Q: What does PBEsol give for Mn3Ni5 (space group Cmmm) (-2% uniaxial strain along [010])?
A: The distance from Ni to its farthest first-shell neighbor is 2.577 Å and the mean transverse normal strain is 0.760 %.

Q: What does r2SCAN give for tetragonal tungsten trioxide (space group P4/ncc) (+0.75% uniaxial strain along [001])?
A: The V/N is 14 Å³/atom.
In experiments on unstrained WO3 (P4/ncc), the volume is 13.74 Å³/atom (diffraction).

Q: What does PET-OMAD-S (machine-learned potential) give for In5Bi3S3 (space group Pmm2) (remark: without LO-TO splitting)?
A: The top zone-centre optical mode is 349 cm^-1.

Task: estimate the vdW-DF2 result for Cu2ZnPbTe4 (space group Aem2).
Answer: calculated band gap 0.0 eV